First-principles data

When the (100) surface plane of RhNiAs (P4/nmm, no. 129) (8.9 Å slab) is calculated with DFT (PBEsol), the mean nearest-neighbour (NN) spacing is 2.351 Å, the film thickness measured between the outermost atomic centers is 7.196 Å and the shortest nearest-neighbor distance is 2.320 Å.
We ran PBE+D3 on ordered BiSbSe1.5Te1.5 (Cm, no. 8) and found that its average electron effective mass is 0.14 m₀.
When the (100) surface plane of ZrSe2 (P21/c, no. 14) (12.8 Å slab) is calculated with DFT (PBEsol), the VBM depth below vacuum is 5.53 eV. Measurements on ZrSe2 (P-3m1) find an ionisation energy of 6.12 eV (single crystal, (001) face, photoemission).
We ran DFT (PBEsol) on the (110) surface plane of TiTaGe2Si2 (F222, no. 22) (6.3 Å slab) and found that its density of states N(E) averaged over approximately EF ± 0.2 eV is 0.573 states/eV per atom.
We ran PBE0@PBE on Hg replacing B in Mg3B2O6 (Pnnm, no. 58) (x_Hg = 12.5%) and found that its calculated largest spacing between adjacent energy levels near the Fermi level is 3.864 eV, its calculated E_gap (HOMO-LUMO) is 2.658 eV, its total magnetic moment per cell is 1 μ_B and its largest on-site spin moment is 0.295 μ_B.
When the (001) surface of HfTiSi (Cmcm) (10.7 Å film) is calculated with DFT (PBEsol), the density of states N(E) averaged over approximately EF ± 0.2 eV is 1.192 states/eV per atom.
When the (100) surface plane of ordered RuGe0.5Si0.5 (P21, no. 4) (4.8 Å slab) is calculated with DFT (r2SCAN), the γ_surf is 1.81 J m⁻².
We ran DFT (r2SCAN) on tetradymite-type Sb2SeTe2 and found that its calculated bandgap energy is 0.00 eV. Experiment gives Sb2SeTe2 (R-3m) a band gap of 0.34 eV (296 K, optical transmission).
We ran DFT (LDA) on P substituting for S (site 1 of 3) in Zr2S3Te (P3m1) (under +3% of biaxial strain in the (0001) plane (on the ordered crystal's own axes), 16.7% P) and found that its density of states N(E) averaged over approximately EF ± 0.4 eV is 0.533 states/eV per atom.
When the (010) surface of TaNb2N3 (Amm2) (8.9 Å film) is calculated with DFT (r2SCAN), the work function is 4.30 eV.
We ran DFT (PBEsol) on a neutral Te vacancy (next to 3 Bi) in a sheet of MnBi2Te4 (28-site supercell) and found that its out-of-plane distance between the outermost atoms is 10.68 Å, its mean outward NN displacement Δr around the defect is -0.135 Å and its largest host-atom relaxation distance is 0.168 Å.
We ran DFT (PBE) on HfIrSi2 (Pmn21, no. 31) and found that its length of lattice vector a is 4.037 Å, its unit-cell parameter b is 5.771 Å, its length of lattice vector c is 5.285 Å, its density is 11.51 g/cm^3, its mean nearest-neighbour (NN) spacing is 2.550 Å and its shortest nearest-neighbor distance is 2.471 Å.